First-principles data

formula & space group & case & method & remark & calculated band-gap energy [eV] & lab value \\
\hline
lead(IV) oxide (PbO2) & #141 & biaxially strained by +3% in the (100) plane, cell otherwise fixed & HSE & doubtful & 0.48 & unstrained PbO2 (β, P42/mnm): optical gap = 1.7 eV \\
PtRhNiAl3 & Pmmm & - & HSE & - & 0.00 & - \\
Be2Cd3S4Te & R3m & - & HSE & - & 1.80 & - \\
Cd2BeS2Se & Imm2 & - & PBE0@PBE & - & 3.22 & - \\
ordered InP0.5Sb0.5 & #115 & at 6 GPa & optB88-vdW & - & 0.00 & - \\
FeSi5 & #140 & biaxially strained by -3% in the (001) plane, cell otherwise fixed & AM05 & - & 0.00 & - \\
Ge4P4Ru & #1 & -0.75% strain applied along the [100] axis & HSE & doubtful: the k-points may have missed a band edge, or a crossing of bands & 1.96 & - \\
CdCu2GeTe4 & #82 & - & HSE & - & 0.47 & - \\
CoHf2In & #123 & treated as non-magnetic & HISS & - & 0.00 & - \\
SnGe3S4 & R-3m & - & GGA-PBEsol & - & 0.00 & Ge0.75Sn0.25S (Pnma): band gap = 1.4 eV (nanostructure, diffuse reflectance) \\
silicon dioxide (SiO2) & #4 & sheared by +3% between the [100] and [010] axes & DFT-LDA & - & 5.84 & unstrained SiO2 (amorphous, fused silica): band gap = 9.0 eV (298 K) \\
As2NaO7Sc & #5 & (001) plane strained biaxially by +2% & DFT-LDA & - & 3.61 & - \\
I6KTa & #12 & - & HSE06+D3 & - & 1.78 & - \\
EuMg5Ga2 & Immm & - & PBEsol+SOC & - & 0.00 & - \\
N2TeZr2 & #71 & - & HSE & - & 1.07 & - \\
C6H4ClNO2 & #1 & - & HSE06+D3(BJ) & - & 4.40 & - \\